Crystal & Symmetry & System & experiment & Theory & Remark & Result \\
\hline
intermetallic HfGaIr2 & Fm-3m, No. 225 & - & - & PBEsol & doubtful: the cell is unstable against strain in DFT & elastic tensor component C11 76.80 GPa; elastic tensor component C12 311.1 GPa; elastic tensor component C44 72.20 GPa \\
indium mononitride & P-6m2, No. 187 & - & - & LDA & doubtful: the cell is unstable against strain in DFT & elastic tensor component C11 291.5 GPa; elastic tensor component C12 110.1 GPa; elastic tensor component C13 47.75 GPa; elastic tensor component C33 504.3 GPa; elastic tensor component C44 -33.94 GPa \\
Cd4Ag4Bi3Sb (cadmium silver bismuth antimonide) & I4mm, No. 107 & - & - & PET-OMAD-S (machine-learned potential) & - & elastic tensor component C11 79.42 GPa; elastic tensor component C12 45.91 GPa; elastic tensor component C13 54.56 GPa; elastic tensor component C33 93.66 GPa; elastic tensor component C44 -5.82 GPa \\
A15 Nb3Sn & Pm-3n & - & C11 253.8 GPa (single crystal, 300 K, ultrasonic velocity), C12 112.4 GPa (single crystal, 300 K, 24.5 at.% Sn, ultrasonic), C44 39.6 GPa (300 K) & PBEsol & doubtful: the cell is unstable against strain in DFT & elastic tensor component C11 103.0 GPa; elastic tensor component C12 213.0 GPa; elastic tensor component C44 7.45 GPa \\
RuIr2AgCu4 & R-3m & - & - & SevenNet-0 (machine-learned potential) & - & elastic tensor component C11 268.9 GPa; elastic tensor component C12 156.2 GPa; elastic tensor component C13 116.5 GPa; elastic tensor component C33 266.2 GPa; elastic tensor component C44 31.52 GPa \\
CsNaBr2 (cesium sodium bromide) & P4/nmm, No. 129 & on the lattice of CsAgBr2 & - & PET-OMAD-S (machine-learned potential) & - & elastic tensor component C11 1.75 GPa; elastic tensor component C12 46.20 GPa; elastic tensor component C13 9.31 GPa; elastic tensor component C33 36.37 GPa; elastic tensor component C44 2.58 GPa \\
CsKCd2As2 (cesium potassium cadmium arsenide) & P3m1, No. 156 & on the lattice of CsKPb2As2 & - & PET-OMat-S+D3(BJ) (machine-learned potential) & - & elastic tensor component C11 62.99 GPa; elastic tensor component C12 34.16 GPa; elastic tensor component C13 4.59 GPa; elastic tensor component C33 22.68 GPa; elastic tensor component C44 -11.40 GPa \\
intermetallic Pd3NiZn2 & P4/mmm, No. 123 & - & - & PBEsol & doubtful: the cell is unstable against strain in DFT & elastic tensor component C11 165.2 GPa; elastic tensor component C12 197.9 GPa; elastic tensor component C13 166.6 GPa; elastic tensor component C33 214.1 GPa; elastic tensor component C44 98.66 GPa \\
RuN3O3I & P63mc, No. 186 & - & - & rVV10 & - & elastic tensor component C11 17.71 GPa; elastic tensor component C12 6.16 GPa; elastic tensor component C13 4.70 GPa; elastic tensor component C33 24.37 GPa; elastic tensor component C44 -1.26 GPa \\
intermetallic Co4Pt5Zn & P4/mmm, No. 123 & - & - & PBEsol & - & elastic tensor component C11 453.0 GPa; elastic tensor component C12 107.6 GPa; elastic tensor component C13 180.0 GPa; elastic tensor component C33 330.4 GPa; elastic tensor component C44 124.8 GPa; VRH Poisson's ratio 0.300 \\
Sr3Lu2O5Te & P4/mmm, No. 123 & on the lattice of Sr3Sc2O5Te & - & SevenNet-l3i5 (machine-learned potential) & - & elastic tensor component C11 68.03 GPa; elastic tensor component C12 218.6 GPa; elastic tensor component C13 71.14 GPa; elastic tensor component C33 103.7 GPa; elastic tensor component C44 27.84 GPa \\
YLuO3 & R-3c & - & - & SevenNet-l3i5+D3(BJ) (machine-learned potential) & - & elastic tensor component C11 -70.63 GPa; elastic tensor component C12 523.5 GPa; elastic tensor component C13 74.16 GPa; elastic tensor component C33 171.7 GPa; elastic tensor component C44 61.66 GPa \\